Simulation summary

Q: What does DFT-r2SCAN give for Bi<sub>2</sub>Au<sub>6</sub>Ca (10-10) in No. 156?
A: The surface energy is 0.75 J/m2.

Q: What does r2SCAN disordered spins give for Ni2In-type GaNiMn (transition: Curie)?
A: The mean-field Curie temperature from disordered spins is 576 K.

Q: What does DFT-r2SCAN give for Co<sub>3</sub>La<sub>2</sub> in No. 64?
A: The formation energy is -0.02 eV/atom.

Q: What does r2SCAN+U give for Gd3MoO7 in P212121?
A: The bulk modulus is 125 GPa.

Q: What does DFT-r2SCAN give for TiAsTe in No. 71?
A: The volume is 20.3 Å³/atom.
Experiment gives it a volume of 20.00 Å³/atom (153 K, diffraction).

Task: estimate the DFT-r2SCAN result for Ti3Nb13 in Amm2.
Answer: shear modulus 24 GPa and Young's modulus 67 GPa

Q: What does DFT-r2SCAN give for GaNiTa<sub>4</sub> (332) in No. 125 (ISPIN = 1)?
A: The work function is 4.31 eV.

Task: estimate the DFT-r2SCAN result for SnGaV<sub>4</sub>C<sub>2</sub> in No. 187.
Answer: formation energy -0.46 eV/atom

Task: estimate the r2SCAN+U+rVV10 result for W<sub>3</sub>CuY<sub>4</sub>Ra<sub>8</sub>O<sub>24</sub> in No. 139.
Answer: formation energy -3.05 eV/atom

Task: estimate the rev-vdW-DF2 result for Pb<sub>6</sub>S<sub>5</sub> in No. 12.
Answer: volume 27.7 Å³/atom

Q: What does r2SCAN+U give for Mn<sub>10</sub>Li<sub>9</sub>O<sub>20</sub> in No. 2?
A: The formation energy is -2.13 eV/atom.

Task: estimate the DFT-r2SCAN result for Ni<sub>2</sub>Zr<sub>2</sub>Hf<sub>3</sub> (111) in No. 65 (ISPIN = 1).
Answer: surface energy 1.80 J/m2